Computed values

| Crystal | Symmetry | System | experimental value | Theory | Remark | Computed E<sub>g</sub> [eV] |
|---|---|---|---|---|---|---|
| V-Ni-Pd compound V<sub>2</sub>Ni<sub>3</sub>Pd<sub>3</sub> | Fmmm | same cell size and shape as V<sub>2</sub>Pd<sub>3</sub>Au<sub>3</sub> | - | r2SCAN meta-GGA | doubtful | 0.0 |
| α-Mg<sub>2</sub>C<sub>3</sub> | - | -1% (001) biaxial strain | - | r2SCANh | - | 2.7 |
| Ta<sub>2</sub>CoPt<sub>2</sub>CuAl<sub>2</sub> | P-4m2 | - | - | N12 | - | 0.0 |
| Ba3NbFe2S9 | P-3m1 | at 2 GPa | - | HSE06 hybrid DFT | - | 0.0 |
| WMo<sub>3</sub>S<sub>4</sub>Se<sub>2</sub>Te<sub>2</sub> | P3m1 | - | - | HSE06+D3(BJ) | - | 0.0 |
| magnesium cadmium beryllium selenide Mg<sub>3</sub>Cd<sub>2</sub>BeSe<sub>6</sub> | P3m1 | - | - | r2SCAN meta-GGA | - | 1.8 |
| SrNb2O6 | P-31m | - | SrNb2O6 (P21/c): band gap = 4.18 eV (powder, UV-vis diffuse reflectance absorption edge) | DFT-LDA | - | 3.8 |
| C18H8N4O2 | C2/m | at 2 GPa | - | HSE06+D3 | - | 2.7 |
| chromium boride Cr<sub>2</sub>B | I4/mcm | - | band gap = 0 eV (tetragonal, metallic, no gap) | LDA (VWN) | - | 0.0 |
| scandium indium aluminum nitride ScIn<sub>3</sub>AlN<sub>5</sub> | Imm2 | (001) plane strained biaxially by +3%, remaining dimensions unchanged | - | DFT (PBEsol) | - | 0.4 |
| Co-Cu-Sn compound Co<sub>3</sub>CuSn<sub>4</sub> | P3m1 | - | - | rVV10 | doubtful: it relaxed to a cell whose proportions differ from the given one's by over 8% | 0.0 |
| tetradymite (Bi<sub>2</sub>Te<sub>2</sub>S) | R-3m | applied [1-100]–[0001] shear of +6.75% | unstrained Bi2Te2S (R-3m): band gap = 0.22 eV (polycrystal, from the Seebeck coefficient against temperature) | LAK | - | 0.7 |
| zinc sulfide ZnS | P6<sub>3</sub>mc | - | ZnS (phase not stated): band gap = 3.7 eV (0 K) | r2SCAN meta-GGA | - | 2.7 |
| aluminum bismuth selenide AlBiSe | Pnma | - | - | evGW0@PBEsol | - | 1.2 |
| Pb<sub>5</sub>SnS<sub>5</sub>Te | P3m1 | -1.5% (0001) biaxial strain | - | HSE03 | doubtful: the gap is so narrow that the bands may be crossed or inverted | 0.1 |
| BaSrCuAsO | Pm | Pm site ordering, fraction of unlike pairs = 57% | - | HSE06 hybrid DFT | doubtful: a label or description may not fit the structure that was computed | 1.3 |
| RbAu2PSe4 | I222 | +2.25% biaxial strain in the (001) plane, other dimensions held | - | DFT (PBEsol) | - | 0.9 |
| C<sub>2</sub>CuN<sub>2</sub>Se<sub>2</sub> | C2/m | P = 1 GPa | - | PBEsol+DMFT | - | 0.0 |
| AgAlTe2 | Cm | - | AgAlTe2 (chalcopyrite, I-42d): band gap = 2.27 eV (300 K) | HSE06 hybrid DFT | - | 0.0 |
| MoO3 | Cmcm | -1% uniaxial strain along [100] | unstrained MoO3 (Pnma): band gap = 2.9 eV (direct) | GW (G0W0@r2SCAN) | - | 0.7 |
| hafnium germanide Hf<sub>2</sub>Ge | I4/mcm | uniaxial strain ε = -1.5% along [110] | unstrained Hf2Ge (I4/mcm): band gap = 0 eV (metallic, no gap) | HSE06 hybrid DFT | - | 0.0 |
| magnesium mercury zinc telluride MgHgZn<sub>4</sub>Te<sub>6</sub> | P3m1 | - | - | DFT (PBEsol) | - | 0.6 |
| GaAlSTeSe | P1 | - | - | r2SCAN+D3(BJ) | - | 2.6 |
| Pt5Zn3 | Pbam | on the lattice of Pt5Al3 | - | HSE06 hybrid DFT | - | 0.0 |